According to DFT-r2SCAN, strontium titanate in Amm2 (under biaxial strain of -2% in the (010) plane) (remark: doubtful) has an atomic volume of 12 A^3/atom. When unstrained SrTiO3 (Pm-3m) is measured, the volume is 11.91 Å³/atom (diffraction). At the DFT (LDA) level, Ta4WTiC6 in C2/m (+2.4% biaxial strain in the (100) plane) shows a density of states within about 0.4 eV of the Fermi energy of 0.348 states/eV per atom. According to revPBE, a 2D slab of germanium monosulfide (constrained to the SnS lattice) (remark: doubtful) has an orientationally averaged effective hole mass (harmonic average) of 0.410 m_e. At the DFT-PBE level, NiAs-type MnSe in P63/mmc (+2% biaxial strain in the (0001) plane, other dimensions held) (remark: without LO-TO splitting) shows a maximum zone-center phonon frequency (no LO-TO splitting) of 186 cm⁻¹. At the rSCAN level, a 2D slab of HfSSe (biaxially strained in plane by +1.5%) (remark: doubtful) shows an electron affinity χ of 4.9 eV. According to DFT-PBEsol, Ir2TlSn2 in P-3m1 (remark: without LO-TO splitting) has a maximum zone-center phonon frequency (no LO-TO splitting) of 184 cm⁻¹. At the DFT-PBEsol level, a 2D slab of ScTeCl (uniaxial strain of +2% parallel to the shortest primitive vector) shows an electron affinity χ of 5.0 eV. According to DFT-HSE06, lithium chromium oxide in C2/m has a largest single-site spin moment (m_max) of 2.869 μB. As measured, LiCrO2 (R-3m) has an ordered moment of 2.68 μB (for Cr, neutron diffraction).